C4 Mo1 Nb2 W1 (P3m1) by r2SCAN-L => density of states within about 0.2 eV of the Fermi energy 0.449 states/eV per atom
2H-TaS$_2$ by rVV10 (remark: without LO-TO splitting) => maximum zone-center phonon frequency (no LO-TO splitting) 384 cm-1; vs expt.: highest zone-centre phonon 400 cm⁻¹ (2H, Raman spectroscopy)